## C4H4AlI3N2 in P-1, with the lattice vectors of C4H4GaI3N2
HSE06+D3(BJ) results
theoretical band gap: 3.16 eV

## FePt2 in I41/amd
OFR2 results
remark: not the ground state
theoretical band gap: 0.00 eV

## La2S2HF in Pmma
AM05 results
theoretical band gap: 2.01 eV

## Mo5Ge3 in I4/mcm, uniaxial [001] strain of +1.5%, laterally clamped
hybrid DFT (HSE06) results
theoretical band gap: 0.00 eV
experiment: unstrained Mo5Ge3 (I4/mcm): band gap 0 eV (metallic, no gap)

## C7H8N4S in P21, -3% (001) biaxial strain, out-of-plane dimension fixed
RS-DDH results
theoretical band gap: 4.72 eV

## Fe6AlSi in P4/mmm
DFT-LDA results
theoretical band gap: 0.00 eV

## Si2H2Cl4 in P21/c, at a pressure of 3 GPa
HSE06+D3 results
theoretical band gap: 5.70 eV

## Cd5OS4 in I-4m2
mTASK results
theoretical band gap: 2.30 eV

## LaLuCu2O6 in R32
hybrid DFT (HSE06) results
theoretical band gap: 0.00 eV

## Lu2OS2 in P21/c, at a pressure of 5 GPa
hybrid DFT (HSE06) results
theoretical band gap: 3.71 eV

## PbFI, 2D sheet, uniaxial strain of +2% in the sheet plane, transverse to the shortest primitive vector
hybrid DFT (HSE06) results
theoretical band gap: 3.14 eV

## MnCo2Ni in I-4m2, with the lattice vectors of WCo2Ni
PBEsol+DMFT results
theoretical band gap: 0.00 eV

## defect chalcopyrite cadmium aluminum selenide, +1.6% biaxial strain parallel to (001)
HSE06@PBE results
theoretical band gap: 2.85 eV
experiment: unstrained CdAl2Se4 (I-4): band gap 2.95 eV (single crystal, 295 K, transmittance and reflectance)

## scandium monotelluride in P63/mmc, -0.75% biaxial strain parallel to (10-10)
HISS results
theoretical band gap: 0.00 eV

## indium monoselenide, 2D sheet, uniaxial Δa/a0 = +0.8%, with a the shortest lattice vector
DFT (r2SCAN) results
theoretical band gap: 1.89 eV

## Sc4AlSeS2 in P2/m
r²SCAN+rVV10 results
theoretical band gap: 0.00 eV